Calculated properties

We ran r2SCAN meta-GGA on Co1 F1 Mg2 O3 (Pnma) and found that its net moment is 0.00 μB/atom.
When F7 Li2 Mg1 Ni1 (Imma) is calculated with r2SCAN meta-GGA, the net moment is 0.00 μB/atom.
When Ga2 In1 V3 (Pbcm) is calculated with DFT (PBE), the net moment is 0.09 μB/atom.
We ran DFT (PBEsol) on L12 Ni3Fe (Pm-3m) (+2.4% biaxial strain in the (110) plane) and found that its net moment is 1.18 μB/atom. Measurements on unstrained Ni3Fe (Pm-3m) find a saturation moment per atom of 1.183 μB (magnetic induction).